{"formula": "WAg₂CaS₄", "sg": "P1", "xc": "r²SCAN", "total magnetic moment per atom [Bohr magnetons per atom]": 0.00}
{"formula": "InMg₃N₃", "sg": "Ima2", "xc": "r²SCAN", "total magnetic moment per atom [Bohr magnetons per atom]": 0.00}
{"formula": "AlNiBeO₄", "sg": "Pnma", "xc": "r2SCAN+U", "total magnetic moment per atom [Bohr magnetons per atom]": 0.14}
{"formula": "CdCu₂O₄", "sg": "Fd3̄m", "xc": "r²SCAN", "total magnetic moment per atom [Bohr magnetons per atom]": 0.57}
{"formula": "ScFeZn₂O₅", "sg": "Pnnm", "xc": "r2SCAN+U", "total magnetic moment per atom [Bohr magnetons per atom]": 0.00}
{"formula": "Fe₂SeS₂", "sg": "C2/m", "xc": "r2SCAN+rVV10", "total magnetic moment per atom [Bohr magnetons per atom]": 0.00}
{"formula": "Ag₂FeMg", "sg": "P4/mmm", "xc": "r²SCAN", "remark": "the magnetic order is undecided", "total magnetic moment per atom [Bohr magnetons per atom]": 0.67}
{"formula": "Mo₃BN₅", "sg": "P3̄", "xc": "r²SCAN", "total magnetic moment per atom [Bohr magnetons per atom]": 0.01}
{"formula": "Os₂SrAs₂", "sg": "I4/mmm", "xc": "r²SCAN", "total magnetic moment per atom [Bohr magnetons per atom]": 0.00}
{"formula": "OsCrSr₂O₆", "sg": "P2₁/m", "xc": "r2SCAN+U", "total magnetic moment per atom [Bohr magnetons per atom]": 0.00, "expt.": "OsCrSr2O6 (R-3): saturation moment per atom = 0.022 μB (polycrystal, 4.5 K, vibrating-sample magnetometry up to 35 T)"}
{"formula": "Mo₄Li₃O₅N₃", "sg": "Cm", "xc": "r2SCANh", "total magnetic moment per atom [Bohr magnetons per atom]": 0.00}
{"formula": "Pb₂HgLi", "sg": "Pmma", "xc": "r²SCAN", "total magnetic moment per atom [Bohr magnetons per atom]": 0.00}